DFT results

SmScO3 (Pnma)
functional: r2SCAN
V/N: 12.7 Å³/atom
lab value: volume = 12.70 Å³/atom (diffraction)

CoAl5(BO3)6 (P-1)
functional: r2SCAN
B_0: 229 GPa

Ba2SiO4 (P213)
functional: r2SCAN0
calculated band gap E_g: 6.52 eV

CaP3NOF18 (P1)
functional: r2SCAN+rVV10
net spin moment: 0.00 μB/atom

Th3P4-type Th3As4, carriers: electrons
functional: PBEsol, with HSE06's band energies
electron mobility along the highest-mobility axis (full matrix elements): 570 cm² V⁻¹ s⁻¹
weighted electron mobility μ(m*_DOS/m_e)^(3/2): 190 cm² V⁻¹ s⁻¹
electron momentum relaxation time: 100 fs
magnitude of the Seebeck coefficient at an electron concentration of 10¹⁸ cm⁻³ in that model: 370 μV/K
acoustic phonon contribution to electron resistivity (to the nearest 5%): 5 %
m*_DOS (electrons, HSE06 bands): 0.48 m_0

CuHg2GaTe4 (I-42m)
functional: HSE06
net spin moment: 0.00 μB/atom

CaYBiTe2 (P4/nmm)
functional: r2SCAN+rVV10
V/N: 30.4 Å³/atom

KRuO3 (P63/mmc)
functional: r2SCAN
V/N: 12.6 Å³/atom

CaNd3Te4(310) (Pm-3m)
functional: r2SCAN
remark: perhaps lowered by a distortion
surface energy σ: 0.55 J/m2

Cu2WO4 (I41/a)
functional: r2SCAN
density: 4.29 g/cm³
formation energy ΔE_cp relative to the most competing phases: 179 meV per atom
cohesive energy: 5.24 eV atom⁻¹

CsAg3Hg2SnAs4Se12 (P-42c)
functional: r2SCAN+rVV10
density: 5.16 g/cm³
formation energy ΔE_cp relative to the most competing phases: 131 meV per atom
cohesive energy: 2.79 eV atom⁻¹

MgMoO4 (P-1), temperature: 300
functional: r2SCAN+U
lattice thermal conductivity along the c axis at 300 K (BTE, r2SCAN+U): 2.18 W/mK

pyrochlore Y2Pt2O7
functional: r2SCAN
fully quasi-harmonic mean linear thermal expansivity at T = 300 K computed with r2SCAN: 6.1 10⁻⁶/K
fraction of the positive contribution to thermal expansion canceled by modes with negative Grüneisen parameters at 300 K (r2SCAN): 0.00 %
lattice heat conductivity over linear thermal expansivity (λ_lat/α) at 300 K with the r2SCAN functional: 3.44 MW/m

ScHfC2 (R-3m)
functional: r2SCAN
electron-phonon-coupling-weighted log-average phonon energy: 43.5 meV
intrinsic London penetration depth calculated with r²SCAN: 38 nm
ξ_0 (clean limit, r2SCAN): 756 nm
relative width of the superconducting gap distribution on the Fermi surface (r2SCAN functional): 86 %
electron–phonon coupling constant times mean square phonon energy in r2SCAN: 1044 meV²

CsAgIn2Te4 (C2/c)
functional: r2SCAN+rVV10
net spin moment: 0.00 μB/atom

RhIrSe3 (R32)
functional: r2SCAN+rVV10
calculated band gap E_g: 0.18 eV

Cs2WO3(TeO3) (P213), (211)-oriented surface
functional: r2SCAN
remark: perhaps lowered by a distortion
surface energy σ: 0.30 J/m2

trigonal YOF
functional: DD-RSH-CAM with spin-orbit coupling
calculated excess of the smallest direct bandgap over the fundamental bandgap at the DD-RSH-CAM level: 0.00 eV

Sc3InO6 (Pcca)
functional: r2SCAN
enthalpy of formation: -3.34 eV atom⁻¹

Ca2PrAs2Br (P-3m1), temperature: 300
functional: Boltzmann equation in PET-OMat, on a structure that the potential relaxed and DFT didn't
direction-averaged lattice thermal conductivity at 300 K from the phonon BTE with a machine-learning interatomic potential: 1.25 W/mK
lattice contribution to the thermal conductivity at 300 K, maximum over all directions (Boltzmann transport, machine-learnt potential): 1.61 W/mK
smallest principal value of the MLIP-based BTE lattice thermal conductivity tensor at 300 K: 0.55 W/mK
ratio of maximum to minimum directional lattice thermal conductivity at 300 K from the Boltzmann transport equation with a machine learning interatomic potential: 2.95
Tr(κ_L)/3 of the isotope-pure crystal at 300 K from the phonon Boltzmann equation with an ML interatomic potential: 1.26 W/mK
mean relative phonon linewidth at 300 K (BTE, machine-learning potential): 3.58 %

CdTi2O5 (Cmcm)
functional: r2SCAN
enthalpy of formation: -2.79 eV atom⁻¹

Sc2Nb2InC3 (P63/mmc)
functional: PBEsol
B_0: 154 GPa

TiSb2 (I4/mcm), element: Sb
functional: r2SCAN+rVV10, harmonic
r2SCAN+vdW rms vibrational amplitude of Sb per Cartesian direction at 298 K: 0.077 Å

BaCr2VO6 (Cmcm)
functional: r2SCAN+U
V/N: 13.9 Å³/atom